In3Sb2Te (space group #71) was studied in r2SCAN+rVV10, where its shear modulus equals 28 GPa and its Young's modulus equals 73 GPa.
Within r2SCANh, defect chalcopyrite CdGa2Te4 (space group I-4) is found to have an electronic permittivity of 7.97, a lowest optical vibration at Γ of 53 cm⁻¹ and a highest vibration at Γ, with the longitudinal shift of 224 cm⁻¹.
Within DFT (r2SCAN), β′-RuTa is found to have a formation energy of -0.35 eV/atom.
Within DFT (r2SCAN), CuMgS3 (space group C2/c) is found to have a formation energy of -0.50 eV/atom.
Within DFT (r2SCAN), a tetragonal perovskite VPbO3(111) slab (remark: may be polar) is found to have a surface energy of 0.80 J/m2.
an Ag2Mg2Li(041) slab (space group #63) was studied in DFT (r2SCAN), where its work function equals 3.29 eV.
Experimentally, ZnSnAs2 (I-42d) has a volume of 25.04 Å³/atom (diffraction). Within r2SCAN+rVV10, chalcopyrite zinc tin arsenide is found to have a volume of 25.0 Å³/atom.
HgMgTe2 (space group #122) was studied in hybrid DFT (HSE06), where its theoretical least direct gap equals 1.63 eV and its theoretical band gap with spin-orbit coupling equals 1.35 eV.